DFT results

Sn3Si2Ge (Imm2), -1% biaxial strain in the (001) plane
functional: PBE0-1/3
calculated lowest direct bandgap: 2.197 eV
E_strain: 2.066 meV per atom
direction-averaged in-plane stress σ_ip (positive for tension): -1.230 GPa

2H-tungsten diselenide (P63/mmc), +3% uniaxial strain along [11-20]
functional: HSE06+D3(BJ)
calculated lowest direct bandgap: 1.766 eV
expt.: unstrained WSe2 (P63/mmc): smallest direct gap = 1.62 eV (spectroscopic ellipsometry)

InAl2NP2 (I-4m2)
functional: TPSSh
calculated lowest direct bandgap: 0.915 eV

SnSi2 (I41/amd), +0.8% biaxial strain in the (110) plane
functional: r2SCAN meta-GGA
calculated lowest direct bandgap: 0.217 eV

InGa4PAs4 (R3m), -0.75% biaxial strain in the (0001) plane
functional: HSE06 hybrid DFT
calculated lowest direct bandgap: 0.937 eV
E_strain: 1.340 meV per atom
direction-averaged in-plane stress σ_ip (positive for tension): -1.236 GPa

BiSbAlS4Br (Cm), -1.6% biaxial strain in the (001) plane
functional: DFT-LDA
calculated lowest direct bandgap: 1.539 eV

Mg2CdZnO4 (Cm), -0.5% biaxial strain in the (001) plane
functional: r2SCAN meta-GGA
calculated lowest direct bandgap: 1.909 eV

Bi4Sb2S3 (P-3m1)
functional: TM
calculated lowest direct bandgap: 0.704 eV